Calculated properties

* Pt3Ag2Cu7 (P-4m2): PET-OMat-S (machine-learned potential) minimum optical phonon frequency ω_min at the Γ point (imaginary modes negative) 57.60 cm^-1
* Ca3PbSe4 (Pmmm): HSE06@PBE theoretical min. direct gap 2.501 eV
* Ru7Rh2Pt5 (P3m1), biaxially strained by +0.8% in the (10-10) plane: GGA-PBEsol density of electronic states g(E) within roughly 0.4 eV on either side of the Fermi level 1.185 states/eV per atom, total energy per atom referenced to zero strain 2.905 meV atom⁻¹, half-trace of the in-plane stress tensor (compression negative) 4.216 GPa
* double perovskite MgLa2TiO6: PET-OMat-S (machine-learned potential) cell volume per atom 13 Å³ per atom; vs experiment: volume 12.10 Å³/atom (diffraction)
* VHfS2Se2 (P-3m1): PBE+D3(BJ) cell volume per atom 20 Å³ per atom
* ordered Mg0.5Cd0.5PbO2 (Pm): GGA-PBE (remark: without LO-TO splitting) highest Γ-point phonon frequency 559 cm^-1
* ordered Hf0.25Ti0.75Si0.5Ge0.5 (Pm), uniaxial [100] strain of -2%: GGA-PBEsol longest Ti–neighbour distance in the first coordination sphere 2.894 Å, avg. transverse strain ε_T 0.521 %
* TaSSe (P2/m): DFT-LDA density of electronic states g(E) within roughly 0.4 eV on either side of the Fermi level 0.455 states/eV per atom